Simulation summary

CdSn4Se5 [I4/m] by r2SCAN (remark: doubtful: the cell's symmetry or starting geometry may have kept it from a lower structure; without LO-TO splitting) => highest-frequency Γ mode without LO–TO splitting 140 1/cm
monoclinic copper indium gallium oxide Cu2InGaO4 [P2/m] by mBJ => electron band mass 0.58 m₀
rhombohedral palladium nickel silicide PdNiSi4 [R-3m] by LDA => E_form -0.3 eV atom⁻¹
Be2SeTe [I-42d] by TM => calculated VBM–CBM gap 2.2 eV
tetragonal ordered MgSe0.5Te0.5 [I-42d], (001)-plane biaxial strain: -1.2% by HSE06 => calculated VBM–CBM gap 3.3 eV
tetragonal intermetallic Hf2Ni [I4/mcm] by SCAN+rVV10 => atomic volume 17 Å3/atom; vs experiment: volume = 17.95 Å³/atom (diffraction)
tetragonal LaIrAsO [P4/nmm] by PBEsol => incompressibility 114 GPa
Pt2AgIn [P4/mmm] by LDA => frequency of the lowest Γ-point optical mode (negative values denote imaginary frequencies) 94.40 1/cm
chalcopyrite CuBS2, (100)-plane biaxial strain: +2.25% by r2SCAN => unit-cell parameter c 9.246 Å, ρ 3.996 g cm⁻³, mean nearest-neighbor separation 2.040 Å, minimum distance from Cu to its nearest neighbors 2.274 Å, longest Cu–X distance (X = first-shell neighbor) 2.278 Å, out-of-plane strain normal to (100) -2.133 %; vs experiment: unstrained CuBS2 (I-42d): a = 5.044, c = 8.947 Å (powder X-ray diffraction)
monoclinic intermetallic Ta2W [C2/m] by PBEsol => ρ 17.87 g cm⁻³, mean nearest-neighbor separation 2.760 Å, lattice constant a 10.27 Å, b-axis length 3.215 Å, unit-cell parameter c 6.499 Å, lattice angle β of the conventional cell 109.0 deg
antiperovskite Sr3SnO [Pm-3m], +0.8% uniaxial strain along [001] by AM05 (remark: without LO-TO splitting) => highest-frequency Γ mode without LO–TO splitting 245 1/cm
tetragonal intermetallic Rh2PtSn [P4/mmm] by N12 (remark: without LO-TO splitting) => highest-frequency Γ mode without LO–TO splitting 211 1/cm
triclinic MgCdGe2P3As [P1] by LDA => hole effective mass (harmonic mean over directions) 0.178 m₀
Nb2Ti2CN3 [Pm], on the lattice of Nb2W2CN3 by r2SCAN => mean nearest-neighbor separation 2.195 Å, average distance from the Ti site to its 6 nearest neighbors 2.209 Å
rhombohedral intermetallic AgCd2Ga [R3m] by r2SCAN+SOC => E_form 0.0 eV atom⁻¹
tetragonal SrLi2SiTe4 [I-42m], under biaxial strain of +2.4% in the (001) plane, other dimensions fixed by PBEsol+D3(BJ) => strain energy per atom 8.209 meV/atom, average of the two in-plane principal stresses (tension taken as positive) 1.887 GPa
orthorhombic Ca2Mg2SiGe [Pmc21] by MACE-MPA-0 (machine-learned potential) => E_form -0.5 eV atom⁻¹
cubic cesium sodium rhodium fluoride Cs2NaRhF6 [Fm-3m], under biaxial strain of +4.5% in the (001) plane, other dimensions fixed by r2SCAN50 => calculated direct band gap 8.794 eV
rhombohedral hafnium zirconium tin selenide HfZrSnSe6 [R3] by r2SCAN => calculated VBM–CBM gap 0.3 eV
orthorhombic V3C2N [Immm], (001)-plane biaxial strain: +1.5% by r2SCAN => frequency of the lowest Γ-point optical mode (negative values denote imaginary frequencies) -95.75 1/cm
Ti5Co [Cmmm] by PBEsol => frequency of the lowest Γ-point optical mode (negative values denote imaginary frequencies) 89.54 1/cm
triclinic potassium sulfhydrate (KHS) [P1] by PBEsol => atomic volume 21 Å3/atom
tetragonal Zr2N2O [I4/mmm] by LDA => calculated direct band gap 1.891 eV
cubic ordered LaSe0.75S0.25 [Pm-3m] by PET-OMAD-S (machine-learned potential) => atomic volume 27 Å3/atom
tetragonal InBN2 [P-4m2], pressure: 1.5 GPa by HSE06@PBE => calculated VBM–CBM gap 2.0 eV
triclinic HfZrTiTeSe5 [P1] by rVV10 => D(E) averaged from about 0.2 eV below to about 0.2 eV above E_F 0.193 states/eV per atom
orthorhombic silver aluminium diselenide (AgAlSe2) [Pmn21] by PET-MAD-S 1.6 (machine-learned potential) => E_form -0.6 eV atom⁻¹
LaNiSi2 [R-3m], on the lattice of SrNiSi2 by r2SCAN (remark: without LO-TO splitting) => highest-frequency Γ mode without LO–TO splitting 320 1/cm
tetragonal hafnium tungsten vanadium carbide HfW2VC4 [P4/mmm], lattice fixed to that of HfTa2VC4 by r2SCAN+SOC => D(E) averaged from about 0.2 eV below to about 0.2 eV above E_F 0.470 states/eV per atom
tetragonal lanthanum scandium copper silicide LaScCuSi2 [I-4m2] by PBEsol => D(E) averaged from about 0.2 eV below to about 0.2 eV above E_F 0.518 states/eV per atom, arithmetic mean of the Voigt and Reuss shear moduli 51.03 GPa, E_VRH 129.4 GPa, C11 159.7 GPa, C12 68.00 GPa, C13 60.29 GPa
Ga3Al2Sb5 [R3m] by PBEsol => frequency of the lowest Γ-point optical mode (negative values denote imaginary frequencies) 31.79 1/cm, isotropic average of the lattice thermal conductivity tensor at 300 K 28.07 W/(m·K), κ_ph(300 K) perpendicular to the c axis 29.30 W/(m·K), mean κ_lat of the monoisotopic crystal at T = 300 K 28.64 W/(m·K)
CaY2Pt2Au [I4mm] by optB88-vdW (remark: doubtful: it includes the strain energy of another functional's geometry) => E_form -1.1 eV atom⁻¹